Simulation summary

[r2SCAN] PbSn2MgS4 [P2/m]: average Mg-site bond length (6 nearest neighbors) = 2.741 angstrom
[PBEsol] InV4NiSe8 [F-43m] (remark: without LO-TO splitting): ω_max(Γ) = 354 cm⁻¹
[HSE06] Ru7Rh2Ni [P3m1]: calculated band gap = 0.00 eV
[r2SCAN] Pb3Be3S2Se4 [Cm]: cell volume per atom = 25.2 Å3/atom
[PBEsol] CuSnGeO5 [C2/c], on the lattice of CdSnGeO5: net magnetization = 0.12 μ_B/atom
[B1WC] C10H8BrSb3O2 [P2_1/m]: calculated band gap = 0.97 eV
[rVV10] ZrPtSSe3 [Pm] (remark: without LO-TO splitting): ω_max(Γ) = 365 cm⁻¹
[PBEsol] Cr7Sn [I4/mmm] (remark: doubtful): mean density of states in a window of roughly ±0.2 eV centred on E_F = 0.516 states/eV per atom, spin polarisation of the electronic states near the Fermi level = -34.54 %, Voigt–Reuss–Hill shear modulus = 110.0 GPa, Hill-averaged Young's modulus = 273.4 GPa, elastic constant C11 = 310.2 GPa, elastic constant C12 = 113.0 GPa
[r2SCAN] KAg3CdC6N6 [P312] (remark: doubtful: it relaxed to a cell whose proportions differ from the given one's by over 8%): average electron effective mass = 0.57 m₀
[PBEsol] WV2O6 [P4_2/mnm], +0.75% uniaxial strain along [100]: mean density of states in a window of roughly ±0.4 eV centred on E_F = 0.571 states/eV per atom, spin polarisation of the electronic states near the Fermi level = 42.47 %, maximum local spin moment = 1.234 μ_B, strain-induced change in total energy = 0.286 meV per atom, tension-positive uniaxial stress = 1.142 GPa [measured: unstrained WV2O6 (P42/mnm): ordered moment 0.9 μB (for V, neutron powder diffraction)]
[TASK] Sc2Cu6Ge [C2/m], at 3 GPa: mean density of states in a window of roughly ±0.2 eV centred on E_F = 0.433 states/eV per atom
[PBEsol] Mn2B2Sn [Cmmm]: cell volume per atom = 10.3 Å3/atom
[PBEsol] CrCo3S4 [P-43m], +1% biaxial strain in the (001) plane (remark: doubtful: the average over energy may be far from the value at the Fermi level itself, and can even change the other way): mean density of states in a window of roughly ±0.2 eV centred on E_F = 0.873 states/eV per atom
[PBEsol] Ru2Co2Cu [I4mm] (remark: without LO-TO splitting): ω_max(Γ) = 288 cm⁻¹
[HSEsol] Mg7P3 [P6_3mc]: calculated band gap = 0.00 eV
[HSE06] CaMgPH [R-3m], -1% biaxial strain in the (0001) plane: average electron effective mass = 0.50 m₀
[PBEsol] Mg2Au2Ga [Immm], +1% biaxial strain in the (010) plane: cell volume per atom = 18.8 Å3/atom
[r2SCAN+D3(BJ)] C4H10N2O4 [Pccn], +1% biaxial strain in the (010) plane: a-axis length = 7.701 angstrom, lattice parameter b = 8.473 angstrom, length of lattice vector c = 10.33 angstrom, theoretical density = 1.480 g/cc, average nearest-neighbor distance = 1.119 angstrom, shortest O–neighbor distance in the first coordination shell = 1.247 angstrom [measured: C4H10N2O4 (Pccn): a = 7.782, b = 8.642, c = 10.23 Å (293 K, diffraction, on the paper's own axes)]
[vdW-DF3-opt2] PbLa2Se3 [P-3m1]: heat of formation = -1.49 eV atom⁻¹
[WC] Rh3Pd [Imm2]: mean density of states in a window of roughly ±0.2 eV centred on E_F = 1.921 states/eV per atom, average band velocity magnitude at E_F = 2.531 10⁵ m/s
[PBEsol] TiSi3NbC5 [P3m1]: cell volume per atom = 11.6 Å3/atom
[PET-OMat-S (machine-learned potential)] NpN2 [Fm-3m]: B_0 = 228 GPa
[HSE06] Rb2CaSe2O8 [R-3m], -2.25% biaxial strain in the (0001) plane, other dimensions held: calculated band gap = 6.12 eV
[LDA] Ag3CuSe2 [R32], -1.5% biaxial strain in the (11-20) plane: calculated band gap = 0.00 eV